Simulation summary

PET-OMat-S (machine-learned potential) gives rhombohedral Pt4CaO8 (R-3m) (remark: without LO-TO splitting) a top zone-centre optical mode of 536 cm⁻¹.

PBEsol predicts that monoclinic Sn2ZnCa2 (C2/m) (remark: without LO-TO splitting) has a top zone-centre optical mode of 192 cm⁻¹.

PET-OMat-S (machine-learned potential) gives Ti2V2Si4As3P (I4mm) (remark: without LO-TO splitting) a top zone-centre optical mode of 475 cm⁻¹.

MACE-MPA-0 (machine-learned potential) gives monoclinic AgRbCsAs (P21/m) (remark: without LO-TO splitting) a top zone-centre optical mode of 208 cm⁻¹.

PET-OMat-S (machine-learned potential) predicts that trigonal Ru2Ta3CN4 (P3m1) (remark: without LO-TO splitting) has a top zone-centre optical mode of 626 cm⁻¹.

MACE-MPA-0 (machine-learned potential) predicts that trigonal ordered CoSe0.5S0.5 (P-3m1) (remark: without LO-TO splitting) has a top zone-centre optical mode of 238 cm⁻¹.

MACE-MPA-0 (machine-learned potential) gives Ni2Pd5 (C2/m) (remark: without LO-TO splitting) a top zone-centre optical mode of 205 cm⁻¹.

r²SCAN+D3(BJ) predicts that triclinic C16H8N2 (P-1) (at 2 gigapascals) (remark: without LO-TO splitting) has a top zone-centre optical mode of 3229 cm⁻¹.

PBEsol gives tetragonal GaIr2Ti (I4/mmm) (remark: without LO-TO splitting) a top zone-centre optical mode of 265 cm⁻¹.

PBEsol predicts that orthorhombic AuTa (Cmme) (remark: without LO-TO splitting) has a top zone-centre optical mode of 185 cm⁻¹.

PET-OMat-S (machine-learned potential) gives tetragonal NiPdPt2Mn2 (P4mm) (remark: without LO-TO splitting) a top zone-centre optical mode of 238 cm⁻¹.

r2SCAN gives tetragonal Ni2KTe2 (I4/mmm) (remark: without LO-TO splitting) a top zone-centre optical mode of 214 cm⁻¹.

PET-OMat-S (machine-learned potential) gives tetragonal Ni4Pt2PdFe (P-4m2) (remark: without LO-TO splitting) a top zone-centre optical mode of 248 cm⁻¹.

PET-MAD-S 1.6 (machine-learned potential) gives Ag2SrSnSe4 (I-42m) (remark: without LO-TO splitting) a top zone-centre optical mode of 230 cm⁻¹.

PET-OMat-S (machine-learned potential) gives tetragonal Al5PtTi4 (P4/mmm) (remark: without LO-TO splitting) a top zone-centre optical mode of 318 cm⁻¹.

HSE06 predicts that orthorhombic PbAu2Ag (Cmc21) (remark: without LO-TO splitting) has a top zone-centre optical mode of 139 cm⁻¹.

PET-OMat-S (machine-learned potential) gives YInGaN3 (Imm2) (remark: without LO-TO splitting) a top zone-centre optical mode of 546 cm⁻¹.

rVV10 gives monoclinic C6H12N2O4Sn (C2/c) (remark: without LO-TO splitting) a top zone-centre optical mode of 3081 cm⁻¹.

SevenNet-l3i5 (machine-learned potential) predicts that monoclinic Co2CrMn5Mo4 (C2/m) (remark: without LO-TO splitting) has a top zone-centre optical mode of 322 cm⁻¹.

PBEsol gives tetragonal In2Mg (I4/mmm) (uniaxial strain ∥ [110]: +3%) (remark: without LO-TO splitting) a top zone-centre optical mode of 183 cm⁻¹.

rVV10 predicts that monoclinic C10H10Cl4N2Pt (C2/m) (at 3 gigapascals) (remark: without LO-TO splitting) has a top zone-centre optical mode of 3175 cm⁻¹.

PET-OMat-S (machine-learned potential) gives tetragonal Ru2CeAs2 (I4/mmm) (remark: without LO-TO splitting) a top zone-centre optical mode of 265 cm⁻¹.

PET-MAD-S 1.6 (machine-learned potential) gives Cu2Ge2PBi3 (C2) (remark: without LO-TO splitting) a top zone-centre optical mode of 357 cm⁻¹.

MACE-MPA-0 (machine-learned potential) gives rhombohedral SnMnAgTlI6 (R3) (remark: without LO-TO splitting) a top zone-centre optical mode of 117 cm⁻¹.

PET-MAD-S 1.6+D3(BJ) (machine-learned potential) predicts that monoclinic C38H22 (P21/c) (at 0.5 gigapascals) (remark: without LO-TO splitting) has a top zone-centre optical mode of 3195 cm⁻¹.

PET-OMAD-S (machine-learned potential) gives MgGeO3 (Pbca) (remark: without LO-TO splitting) a top zone-centre optical mode of 889 cm⁻¹. Experimentally, MgGeO3 (Pbca) has a highest zone-centre phonon of 903 cm⁻¹ (powder, micro-Raman spectroscopy).

HISS gives monoclinic SrSi4O9 (C2) (remark: without LO-TO splitting) a top zone-centre optical mode of 1075 cm⁻¹.

rVV10 predicts that orthorhombic MnZnO2F2 (Cmmm) (remark: without LO-TO splitting) has a top zone-centre optical mode of 671 cm⁻¹.

SevenNet-0 (machine-learned potential) predicts that orthorhombic NiCo2FeMn (Fmm2) (remark: doubtful: it relaxed to a cell whose proportions differ from the given one's by over 8%; without LO-TO splitting) has a top zone-centre optical mode of 291 cm⁻¹.

r2SCAN gives tetragonal EuSi2 (I41/amd) (remark: without LO-TO splitting) a top zone-centre optical mode of 460 cm⁻¹.

MACE-MPA-0 (machine-learned potential) predicts that tetragonal Cu2MnSc (P4/mmm) (remark: doubtful: it relaxed to a cell whose proportions differ from the given one's by over 8%; without LO-TO splitting) has a top zone-centre optical mode of 223 cm⁻¹.

BEEF-vdW predicts that La2CdZnP2O2 (P-4m2) (remark: without LO-TO splitting) has a top zone-centre optical mode of 418 cm⁻¹.